Simulation summary

We ran DFT-HSE06 on ordered HgS0.5Se0.5 [P3m1] (biaxial ε∥ = -1.2%, (0001) plane) and found that its theoretical Eg is 0.0 eV.
When BaSr3Pb4 [Cm] (+0.5% biaxial strain in the (001) plane) is calculated with DFT-PBE, the theoretical Eg is 0.0 eV.
When TlGaTe2 (I4/mcm) is measured, the band gap is 1.2 eV (indirect). When thallium gallium ditelluride [I4/mcm] is calculated with GLLB-SC, the theoretical Eg is 1.2 eV.
We ran DFT-PBEsol on PbAl2ZrO6 [P4/mmm] and found that its theoretical Eg is 1.8 eV.
Experiment gives unstrained La2Sb (I4/mmm) a band gap of 0 eV (a metal, no gap). When La2Sb [I4/mmm] (-0.8% biaxial strain in the (001) plane) is calculated with DFT-r2SCAN, the theoretical Eg is 0.0 eV.
Measurements on unstrained Ta2O5 (phase not stated) find a band gap of 4.0 eV (approximate). When ditantalum pentoxide [Cmmm] (+2.4% [010] uniaxial strain) is calculated with DFT-PBEsol, the theoretical Eg is 2.2 eV.
When Ti6AgAu [I4/mmm] is calculated with DFT-r2SCAN, the theoretical Eg is 0.0 eV.
We ran rVV10 on Ni11Ge2Te4 [P4mm] and found that its theoretical Eg is 0.0 eV.
We ran PW91 on HfCu5 [F-43m] (at 10 GPa) and found that its theoretical Eg is 0.0 eV.
Measurements on SiC (4H, P63mc) find a band gap of 3.23 eV (300 K). When 39R-carborundum is calculated with DFT-PBEsol, the theoretical Eg is 1.7 eV.
When ordered SnS0.5Te0.5 [P4/mmm] (at 1 gigapascals) is calculated with RPBE, the theoretical Eg is 0.0 eV.
We ran DFT (LDA) on Ca2TaO4 [Cmce] and found that its theoretical Eg is 0.0 eV.
As measured, unstrained GaP0.5As0.5 (alloy, F-43m) has a band gap of 2.05 eV. We ran GW (G0W0 from PBEsol) on ordered GaP0.5As0.5 [Cm] (ε = +1.6% along [001], all other strain components zero) and found that its theoretical Eg is 1.6 eV.
Measurements on Y3GaO6 (Cmc21) find a band gap of 5.49 eV (powder, UV-visible absorption). When Y3GaO6 [Cmc21] is calculated with DFT-PBEsol, the theoretical Eg is 3.7 eV.
We ran PBE+D2 on Sc2Ge2Se5 [P-3m1] and found that its theoretical Eg is 0.7 eV.
In experiments on KTa0.5Nb0.5O3 (alloy), the band gap is 3.6 eV. When K2TaNbO6 [Fm-3m] is calculated with HSE06@PBE, the theoretical Eg is 3.7 eV.
Measurements on InF3 (R-3c) find a band gap of 8.2 eV. We ran GW (G0W0 from PBE) on indium trifluoride [Pm-3m] and found that its theoretical Eg is 7.6 eV.
Experiment gives MgGeN2 (Pna21) a band gap of 4.28 eV (film, optical transmittance). When magnesium germanium nitride [P3m1] is calculated with DFT-HSE06, the theoretical Eg is 1.4 eV.
In experiments on MgGeO3 (Pbca), the optical gap is 5.68 eV (polycrystal, 295 K, diffuse reflectance). We ran DFT-HSE06 on ilmenite-type MgGeO3 [R-3] and found that its theoretical Eg is 6.2 eV.
When Sc3InAl2N6 [P3m1] (at 8 gigapascals) is calculated with DFT-PBEsol, the theoretical Eg is 0.5 eV.
In experiments on unstrained RbCl (rocksalt, Fm-3m), the band gap is 8.2 eV (80 K, direct, Γ15(3/2)-Γ1 interband threshold, optical absorption). When RbCl [Fm-3m] (on the lattice of KCl) is calculated with GW (G0W0 from PBE), the theoretical Eg is 8.3 eV.
When ordered PbHf0.5Ti0.5O3 [P4mm] is calculated with DFT-r2SCAN, the theoretical Eg is 2.0 eV.
We ran DFT-PBE on ordered In0.5Al0.5Te [R-3m] (+2.4% [11-20] uniaxial strain) and found that its theoretical Eg is 0.0 eV.
When ordered Sn0.5Ge0.5O2 [Cmmm] is calculated with PBE0@PBE, the theoretical Eg is 3.5 eV.